α-zirconium (space group P6<sub>3</sub>/mmc, hexagonal) by DFT-r2SCAN => lowest Γ-point phonon frequency excluding acoustic modes (imaginary reported as negative) 88.43 cm⁻¹
SrZrPt4 (space group F-43m) by DFT-PBEsol => electronic density of states near the Fermi level (within about 0.2 eV) 0.481 states/eV per atom
zinc-blende magnesium selenide by DFT-PBEsol (remark: doubtful) => polycrystalline P-wave velocity 4.551 km s⁻¹, polycrystalline shear wave velocity 2.136 km s⁻¹, Debye temperature from elastic constants 241.2 K
sodium manganese dioxide (space group P-1, triclinic), under an applied pressure of 4.5 GPa by DFT-PBEsol => largest single-site spin moment (m<sub>max</sub>) 3.421 μB; vs experiment: NaMnO2 (P-1) at ambient pressure: ordered moment = 2.92 μB (for Mn, neutron powder diffraction)
wurtzite gallium antimonide, under uniaxial strain of -1.2% in the [11-20] direction by PBE+D3 (remark: without LO-TO splitting) => highest Γ-point phonon frequency 232 cm⁻¹; vs experiment: GaSb (F-43m): highest zone-centre phonon = 226 cm⁻¹ (by Raman scattering, on a bulk sample)
Sr2HfNbO6 (space group I4/m), -2.25% biaxial strain in the (100) plane, other dimensions held by DFT-PBEsol => electronic density of states near the Fermi level (within about 0.2 eV) 0.227 states/eV per atom, ΔE vs. the undeformed cell 19.62 meV per atom, average of the two in-plane principal stresses (tension taken as positive) -10.83 GPa
TiZr<sub>2</sub>HfN<sub>4</sub> (space group Imm2, orthorhombic), biaxially strained by +0.75% in the (001) plane by PET-MAD-S 1.6 (machine-learned potential) => atomic volume 11.4 Å^3/atom
CuAg<sub>2</sub>Mo<sub>2</sub> (space group I4mm, tetragonal) by SevenNet-0 (machine-learned potential) => ΔH<sub>f</sub> 0.34 eV per atom
alpha-mercurous molybdate, under uniaxial strain of +2.4% in the [001] direction by rev-vdW-DF2 => directionally averaged hole effective mass (harmonic mean) 0.562 m_0, ΔE vs. the undeformed cell 1.632 meV per atom, uniaxial stress (tension positive) 1.449 GPa
PtCdSeTe (space group P4/mmm) by DFT (LDA) (remark: doubtful: it includes the strain energy of another functional's geometry) => ΔH<sub>f</sub> -0.14 eV per atom
ZrTiSrPbO<sub>6</sub> (space group F-43m, cubic) by DFT-HSE06 => calculated minimum direct energy gap 4.019 eV
Ba2ZrTiO6 (space group P4/mmm), +0.75% uniaxial strain along [110] by rigid-ion Morse (force field) => atomic volume 13.9 Å^3/atom
HfZrPb<sub>2</sub>O<sub>6</sub> (space group R3m, rhombohedral) by DFT-PBE => calculated energy gap 3.10 eV
Ti<sub>3</sub>NbSe<sub>8</sub> (space group P-4m2, tetragonal), under an applied pressure of 1 GPa by DFT (LDA) => magnetization M 0.07 μB per atom
strontium nitride hydride (space group R-3m, rhombohedral) by PET-MAD-S 1.6 (machine-learned potential) => atomic volume 19.8 Å^3/atom
2H-tungsten diselenide, biaxially strained by -0.5% in the (0001) plane by DFT (LDA) => directionally averaged hole effective mass (harmonic mean) 0.882 m_0, ΔE vs. the undeformed cell 0.753 meV per atom, average of the two in-plane principal stresses (tension taken as positive) -1.249 GPa; vs experiment: WSe2 (monolayer, P63/mmc): hole mass = 0.45 m_e (monolayer, temperature dependence of Shubnikov-de Haas oscillation amplitude)